DFT results

When lead selenate (PbSeO4) [C2/c] is calculated with r²SCAN+rVV10, the net moment is 0.0 μB per atom.
We ran PBEsol on Ru3Sc4Sn [P4/mmm] and found that its shear modulus is 53 GPa and its Young's modulus is 142 GPa.
When Sb2SiV4 [I4/mcm] is calculated with PBEsol, the energy of formation is -0.4 eV per atom.
When a neutral O monovacancy in HfLu7O48SbW11 [P1] is calculated with r2SCAN, the change of the net moment by a vacancy is 0.00 μB.
When the (0001) surface of PPt14Te13 [R3] is calculated with the study of adsorption in HSE06+D4 (starting from r²SCAN's structures), the adsorption energy of H by HSE06+D4 is -0.49 eV, the adsorption energy of CO by HSE06+D4 is -0.38 eV and the adsorption energy of H less that of CO by HSE06+D4 is -0.11 eV.
We ran r²SCAN+rVV10 on zinc blende cadmium selenide [F-43m] and found that its volume is 28 Å³ per atom. Experimentally, CdSe (P63mc) has a volume of 28.05 Å³/atom (diffraction).
We ran r2SCAN on IrMg3O6 [Ia-3] and found that its density is 5.63 g/cm³, its energy above competing phases is 40 meV/atom and its cohesive energy is 4.98 eV/atom.
When Ca2PbSe4Sn [Imm2] is calculated with r²SCAN+rVV10, the computed band gap is 0.6 eV.
When AsB3O6 [P2_12_12_1] is calculated with r²SCAN+rVV10, the energy above competing phases is 55 meV/atom.
We ran r2SCAN on As2KPd2 [Pnma] and found that its net moment is 0.0 μB per atom.
When the (001) surface of AsInO3 [Pnma] is calculated with r2SCAN, the surface energy is 0.3 J/m².
We ran r2SCAN on AlGe3Pt3Ti2 [P3m1] and found that its energy of formation is -0.8 eV per atom.
We ran r2SCAN on La4Pt6O19 [P-3m1] and found that its density is 8.35 g/cm³, its energy above competing phases is 160 meV/atom, its cohesive energy is 5.20 eV/atom and its states at Fermi level is 0.19 per eV per atom.
We ran r2SCAN on the (110) surface of PdSe4SnTl2 [I4/mcm] (remark: may be polar) and found that its surface energy is 0.4 J/m².
When SiC2H4F4 [P-1] is calculated with r²SCAN+rVV10, the hole self-trapping energy is 0.39 eV, the depth of the self-trapped hole's level is 0.97 eV and the hole hopping barrier is 0.00 eV.
We ran r²SCAN+U on CaCo3As8O16 [P2/m] and found that its density is 4.26 g/cm³ and its energy above competing phases is 30 meV/atom.